{"compound": "YbMg2Sb2", "space_group": "P-3m1, #164", "method": "DFT-PBEsol", "lowest zone-center optical phonon frequency (negative if imaginary) [cm^-1]": 80.04}
{"compound": "Mg2ZnO3", "space_group": "P-3m1, #164", "system": "+1.5% (0001) biaxial strain", "method": "DFT-PBEsol", "εs": 15.3}
{"compound": "ordered NiGe0.5Si0.5", "space_group": "Pmn21, #31", "system": "+1% (001) biaxial strain", "method": "DFT-PBEsol", "cell parameter a [Å]": 3.405, "cell parameter along the b axis [Å]": 5.303, "c lattice constant [Å]": 5.571, "density ρ [g/cm³]": 7.200, "nearest-neighbor distance averaged over all atoms [Å]": 2.302, "distance from germanium to the closest atom in its first coordination shell [Å]": 2.344}
{"compound": "YGa2Al3N6", "space_group": "P3m1", "method": "HSE03", "computed bandgap energy [eV]": 3.21}
{"compound": "Zn4SnSiO8", "space_group": "I-4, #82", "method": "DFT-PBE", "effective mass of electrons [mₑ]": 0.27}
{"compound": "HgSe (mercury selenide)", "space_group": "P3221, #154", "method": "GW (G₀W₀@PBE)", "computed smallest valence-to-conduction band gap at the same k-point [eV]": 2.054, "experiment": "HgSe (F-43m): band gap = 0.0 eV (zero-gap material)"}
{"compound": "RbF (rubidium fluoride)", "space_group": "Fm-3m, #225", "system": "same cell size and shape as CsF", "method": "DFT-PBE", "B0 [GPa]": 9, "experiment": "unstrained RbF (rocksalt, Fm-3m): bulk modulus = 26.68 GPa (298 K, isothermal, from compiled elastic constants)"}
{"compound": "AuInTeSe", "space_group": "R3m, #160", "method": "DFT-PBEsol", "formation energy per atom [eV/atom]": -0.18}
{"compound": "TiVMoN3", "space_group": "P3m1, #156", "method": "DFT-PBEsol", "DOS within ~0.2 eV of EF [states/eV per atom]": 0.525}
{"compound": "Zr2Ti3N5", "space_group": "C2/m", "system": "at 4.5 GPa", "method": "DFT-PBEsol", "computed bandgap energy [eV]": 0.00}
{"compound": "Cd3InPAs2", "space_group": "P-6m2", "method": "PET-OMat-S (machine-learned potential)", "lowest zone-center optical phonon frequency (negative if imaginary) [cm^-1]": -50.88}
{"compound": "Ag11CuSn4", "space_group": "Fmm2, #42", "system": "-1.5% (010) biaxial strain", "method": "DFT-PBEsol", "DOS within ~0.4 eV of EF [states/eV per atom]": 0.249}
{"compound": "SrAl2HfO6", "space_group": "R32, #155", "method": "DFT (LDA)", "remark": "doubtful: it includes the strain energy of another functional's geometry", "formation energy per atom [eV/atom]": -3.45}
{"compound": "Bi5Sb3", "space_group": "R3m", "method": "PET-OMAD-S (machine-learned potential)", "formation energy per atom [eV/atom]": 0.00}
{"compound": "ordered InAs0.75P0.25", "space_group": "P-43m, #215", "system": "uniaxially strained by +0.75% along [001]", "method": "AM05", "mean atomic volume [Å3/atom]": 28.1}
{"compound": "Ti3C2Ge MAX phase", "method": "DFT-PBEsol", "computed bandgap energy [eV]": 0.00, "experiment": "band gap = 0 eV (MAX phase, a metal, no gap)"}
{"compound": "ordered PbS0.5Se0.5", "space_group": "P4/mmm, #123", "system": "+2.4% biaxial strain parallel to (001), zero out-of-plane strain", "method": "DFT-PBE", "strain energy [meV atom⁻¹]": 12.27, "mean in-plane normal stress in the tension-positive convention [GPa]": 2.711}
{"compound": "CsRbPdIBr5", "space_group": "Imm2, #44", "system": "applied [010]–[100] shear of +3%", "method": "DFT (r2SCAN)", "nearest-neighbor distance averaged over all atoms [Å]": 2.801, "distance from bromine to the closest atom in its first coordination shell [Å]": 2.496, "maximum first-shell bond length around bromine [Å]": 2.530}
{"compound": "Pb2ZrSnO6", "space_group": "P4mm, #99", "system": "-0.75% (100) biaxial strain", "method": "DFT-PBEsol", "mean atomic volume [Å3/atom]": 13.9}
{"compound": "ordered Hf2Al0.5Ga0.5", "space_group": "P4/nbm, #125", "method": "PET-MAD-S 1.6 (machine-learned potential)", "GH [GPa]": 57.31, "Hill Young's modulus EH [GPa]": 142.3, "Γ-point frequency of the computational cell's topmost phonon branch [cm^-1]": 335.3, "energy relative to the ordered I422 structure [meV atom⁻¹]": 1.595}
{"compound": "CSiO4", "space_group": "F-43m", "method": "PBE+rVV10L", "computed bandgap energy [eV]": 5.57}
{"compound": "Sc3InAlN5", "space_group": "I4mm, #107", "system": "+3% (110) biaxial strain", "method": "DFT-PBEsol", "remark": "doubtful: the gap is so narrow that the bands may be inverted", "orientationally averaged effective hole mass (harmonic average) [mₑ]": 0.346}
{"compound": "MnFe2CoNi12", "space_group": "R-3m, #166", "method": "optB88-vdW", "net spin moment [Bohr magnetons per atom]": 1.09}
{"compound": "h-BN", "space_group": "P63/mmc", "system": "-2.4% uniaxial strain along [0001], other dimensions held", "method": "LDA (VWN)", "computed smallest valence-to-conduction band gap at the same k-point [eV]": 3.284, "experiment": "BN (hexagonal (h-BN), P63/mmc): smallest direct gap = 6.45 eV (film, doped, 300 K, photocurrent excitation spectroscopy)"}